MoScC₂ (P6₃/mmc); DFT (PBEsol) (remark: doubtful); electrical resistivity at 300 K 99.9 uOhm cm
Ga₆ScHf₂La₃ (Cmmm); BLYP (remark: doubtful: it includes the strain energy of another functional's geometry); ΔH_mix relative to LaScGa₂ (P4/mmm) and LaHfGa₂ (P4/mmm) 0.103 meV atom⁻¹
BiCa₂ScO₆ (R3), +1.12% shear strain between [0001] and [11-20]; r2SCAN meta-GGA; static k value 16.3
Al₂Ga₃InSb₆ (C222); r2SCAN meta-GGA (remark: without LO-TO splitting); maximum zone-center phonon frequency (no LO-TO splitting) 311 cm^-1
ZnMgK₂As₂ (P4̄m2); LDA+SOC; conduction-band effective mass 0.08 m0
Cu₃Ni₂Zn (P6/mmm); WC (remark: doubtful: it includes the strain energy of another functional's geometry); formation energy per atom 0.14 eV atom⁻¹
AuAg₃Cs₆I₂ (I4mm); r2SCAN meta-GGA; density 4.835 g/cm3; mean nearest-neighbor separation 3.851 Å; lattice parameter along the a axis 6.348 Å; c-axis lattice parameter 26.79 Å; average distance between Au and its 14 nearest neighbours 4.097 Å; average distance between Ag and its 14 nearest neighbours 4.120 Å
Zn₃Mg₂Se₄Te (R3m), -1.2% uniaxial strain along [1-100]; r2SCAN meta-GGA; calculated band gap 1.05 eV
MoTiGe₂Si₂ (Amm2), +2% uniaxial strain along [001], other dimensions held; CHGNet 0.3.0 (machine-learned potential); min. optical phonon freq. at Γ (imag. as negative) 30.55 cm^-1
Hg₂SeTe (Pmn2₁); DFT (PBEsol); formation energy per atom -0.17 eV atom⁻¹
BiBa₂KO (P4/mmm); PBEsol0; calculated band gap 1.34 eV
Ni₂Cr (P6₃/mmc); DFT-LDA; average volume per atom 10.3 A^3/atom
HfTe (I4₁md); DFT (PBEsol); min. optical phonon freq. at Γ (imag. as negative) 95.41 cm^-1
TaLaBa₂O₆ (C2/m), -3% biaxial strain in the (001) plane, other dimensions held; r2SCAN meta-GGA; strain energy E_s 27.49 meV atom⁻¹; ⟨σ_∥⟩ (tension positive) -9.646 GPa
Ga₄CuAu (P4/mmm); LAK; density of electronic states g(E) within roughly 0.2 eV on either side of the Fermi level 0.281 states/eV per atom
TaSi (Cmcm); HSE06 hybrid DFT; formation energy per atom -0.48 eV atom⁻¹
CaIn2Si2 (P-3m1); PET-OMAD-S (machine-learned potential); average volume per atom 23.7 A^3/atom
NbLiCu4 (F-43m); optB86b-vdW; density of electronic states g(E) within roughly 0.2 eV on either side of the Fermi level 0.705 states/eV per atom
Ge₅Si (P3m1), +0.8% uniaxial strain along [0001]; PBEsol on HSE06 bands + SOC (remark: doubtful); spherically averaged electron mobility μ_n (300 K) 2670 cm²/Vs; electron mobility along the stress direction at 300 K 3425 cm²/Vs; mean transverse electron mobility (⊥ to the loading axis, 300 K) 2292 cm²/Vs; hole mobility μ_h at 300 K (averaged over directions) 3461 cm²/Vs; hole mobility along the stress direction at 300 K 1130 cm²/Vs; μ_p (⊥ stress, avg., 300 K) 4627 cm²/Vs
Sn₃Pb₃Se₂Te₄ (C2/m); MS-B86bl; average volume per atom 31.7 A^3/atom
GaNaSe₂ (I4/mcm); TM; average volume per atom 22.2 A^3/atom
Al₂Ga₅InAs₈ (R3m); PET-OMAD-S (machine-learned potential); B_0 62 GPa
Ga₅P₄As (I4̄m2), on the lattice of Al5P4As; r²SCAN+rVV10; calculated band gap 1.71 eV; vs measured: unstrained Ga5P4As (alloy, F-43m): band gap = 2.2 eV (300 K)
Ta₂RbNaS₄ (P3̄m1); r2SCAN meta-GGA; lattice thermal conductivity (κ_xx + κ_yy + κ_zz)/3 at 300 K 14.19 W/(m K); κ_lat ⊥ c at 300 K 19.59 W/(m K); average κ_L at 300 K (isotopically pure) 14.53 W/(m K)